First-principles data

## cubic CsPbBr3 [Pm-3m]
LDA results
mean atomic volume: 38 Å³ per atom
experiment: volume 40.45 Å³/atom (diffraction)

## RbLaIrO4 [I4mm], -1% (100) biaxial strain
PBE results
mean atomic volume: 14 Å³ per atom

## Au2CdSnS4 [I-42m]
r2SCAN results
mean atomic volume: 24 Å³ per atom

## IrPdGe2 [P2_1]
PET-OMat-S (machine-learned potential) results
mean atomic volume: 15 Å³ per atom

## PbBiInTe4 [I-4m2]
r2SCAN results
mean atomic volume: 36 Å³ per atom

## B2 NiAl [Pm-3m], at 8 GPa
MACE-MPA-0 (machine-learned potential) results
mean atomic volume: 12 Å³ per atom
experiment: NiAl (Pm-3m) at ambient pressure: volume 11.96 Å³/atom (diffraction)

## TiNbAl4 [Amm2]
LDA results
mean atomic volume: 15 Å³ per atom

## TiMoS5 [Pmn2_1], at 3 GPa
PET-MAD-S 1.6 (machine-learned potential) results
mean atomic volume: 21 Å³ per atom

## PtPdTe2S2 [Pm], +1.6% (001) biaxial strain
rev-vdW-DF2 results
mean atomic volume: 21 Å³ per atom

## Nb2AsP [Imm2], +2% uniaxial strain parallel to [001]
SevenNet-0 (machine-learned potential) results
mean atomic volume: 17 Å³ per atom

## Sr2ZrHfS6 [P-3m1], at 4.5 GPa
PET-OMat-S (machine-learned potential) results
mean atomic volume: 23 Å³ per atom

## beta-Ag3VO4
PBEsol results
mean atomic volume: 15 Å³ per atom
experiment: Ag3VO4 (C2/c): volume 14.58 Å³/atom (100 K, diffraction)

## CdCu3Sn2O8 [Imm2]
PBEsol results
mean atomic volume: 12 Å³ per atom

## GeSi9 [R3m]
Tersoff (force field) results
mean atomic volume: 20 Å³ per atom

## CuInS2 [P6_3/mmc]
SevenNet-0 (machine-learned potential) results
mean atomic volume: 23 Å³ per atom
experiment: CuInS2 (I-42d): volume 21.20 Å³/atom (diffraction)

## WMo [R-3m], at 6 GPa
PET-OMAD-S (machine-learned potential) results
mean atomic volume: 16 Å³ per atom

## YLiOS [P3m1]
MACE-MPA-0 (machine-learned potential) results
mean atomic volume: 18 Å³ per atom

## SnSi5C4Ge2 [Pmm2]
PET-OMat-S (machine-learned potential) results
mean atomic volume: 15 Å³ per atom

## HfWTi2O8 [C222]
PET-OMat-S (machine-learned potential) results
mean atomic volume: 13 Å³ per atom

## Zr3TaFe2B [Fd-3m]
PBE results
mean atomic volume: 17 Å³ per atom

## AuInSn [Cm], +2% (001) biaxial strain
PBEsol results
mean atomic volume: 25 Å³ per atom

## rocksalt BaSe [Fm-3m], at 0.5 GPa
r2SCAN results
mean atomic volume: 36 Å³ per atom
experiment: BaSe (Fm-3m) at ambient pressure: volume 35.94 Å³/atom (diffraction)

## hexagonal GaP, +2% (10-10) biaxial strain
PBEsol results
mean atomic volume: 21 Å³ per atom
experiment: unstrained GaP (F-43m): volume 20.24 Å³/atom (diffraction)

## YTaO4 [I-4m2], +2.4% biaxial strain in the (001) plane
PBEsol results
mean atomic volume: 15 Å³ per atom
experiment: unstrained YTaO4 (P2/c): volume 12.22 Å³/atom (diffraction)

## BaSrZr2O6 [Amm2], +2.4% uniaxial strain parallel to [001]
r2SCAN results
mean atomic volume: 15 Å³ per atom

## Hf2AgCd [P4mm], -1.5% biaxial strain in the (001) plane
PBE results
mean atomic volume: 21 Å³ per atom

## CdZnTe2 [R3m]
PBEsol results
mean atomic volume: 31 Å³ per atom

## CaPd2P2 [I4/mmm]
AM05 results
mean atomic volume: 16 Å³ per atom

## 8H-ZnS [P63mc]
LDA results
mean atomic volume: 18 Å³ per atom
experiment: volume 19.71 Å³/atom (8-layer polytype, diffraction)

## CsNiCl3 [P6_3/mmc]
PBEsol results
mean atomic volume: 25 Å³ per atom
experiment: volume 25.93 Å³/atom (100 K, diffraction)

## B2 CoAl [Pm-3m], +3% uniaxial strain parallel to [111]
SevenNet-0 (machine-learned potential) results
mean atomic volume: 12 Å³ per atom

## CoPd [P-3m1]
EAM (force field) results
mean atomic volume: 13 Å³ per atom